At the DFT-PBE level, rhombohedral calcium cyanamide (R-3m, No. 166) shows a calculated direct band gap of 4.361 eV.

According to HSE06@PBE, 2H-silicon carbide (P6_3mc, No. 186) (+3% biaxial strain in the (10-10) plane) has a calculated direct band gap of 4.936 eV. Measurements on unstrained SiC (cubic, F-43m) find a smallest direct gap of 6.0 eV (300 K).

According to PBEsol+D3(BJ), rhombohedral TlNaO2 (R-3m, No. 166) (-2% biaxial strain in the (0001) plane) has a calculated direct band gap of 0.835 eV.

According to GW (G0W0 from PBE), tetragonal NiSi3P4 (I-42m, No. 121) has a calculated direct band gap of 0.793 eV.

At the hybrid DFT (HSE06) level, fluorite CdF2 (Fm-3m) (+0.75% biaxial strain in the (001) plane) shows a calculated direct band gap of 5.746 eV. Experiment gives unstrained CdF2 (Fm-3m) a smallest direct gap of 8.4 eV.

According to optB88-vdW, AlBN2 (R3m) (+1.6% biaxial strain in the (0001) plane, other dimensions held) has a calculated direct band gap of 4.242 eV.

According to DFT-PBEsol, rock-salt SrS (Fm-3m) (+1.5% biaxial strain in the (001) plane) has a calculated direct band gap of 2.802 eV. In the lab, unstrained SrS (NaCl structure, Fm-3m) shows a smallest direct gap of 4.83 eV (2 K, at X).

At the GFN1-xTB (tight binding) level, tetragonal B2NAs (P-4m2, No. 115) (+1% biaxial strain in the (001) plane) shows a calculated direct band gap of 2.213 eV.

At the DFT (LDA) level, layered alpha-lithium aluminum oxide (+1.12% shear strain between [0001] and [1-100]) shows a calculated direct band gap of 6.476 eV.

At the DFT (LDA) level, rhombohedral InAlN2 (R-3m, No. 166) shows a calculated direct band gap of 1.718 eV. Experimentally, Al0.5In0.5N (alloy, wurtzite, P63mc) has an optical gap of 2.56 eV (film, sputtered on sapphire, degenerate n-type 10^20-10^21 cm-3, Burstein-Moss shifted).

According to HSE06@PBE, GaB2As2Sb (I-4m2) has a calculated direct band gap of 0.905 eV.

At the GW (G0W0 from PBE) level, LiScS2 (R-3m) shows a calculated direct band gap of 4.205 eV.

At the HSE06@PBE level, MgZnSSe (P3m1) (at 3 GPa) shows a calculated direct band gap of 2.879 eV.

At the B3LYP level, alpha-germanium telluride (at 3 GPa) (remark: doubtful: the step to a band edge, which was taken from another method's bands, may not hold here) shows a calculated direct band gap of 0.913 eV.

At the revTPSS level, SnO2 (Cc) shows a calculated direct band gap of 2.532 eV. Experiment gives SnO2 (P42/mnm) a band gap of 3.6 eV (300 K, optical).

At the GW (G0W0 from PBE) level, trigonal InGa2P3 (P3m1, No. 156) shows a calculated direct band gap of 1.720 eV.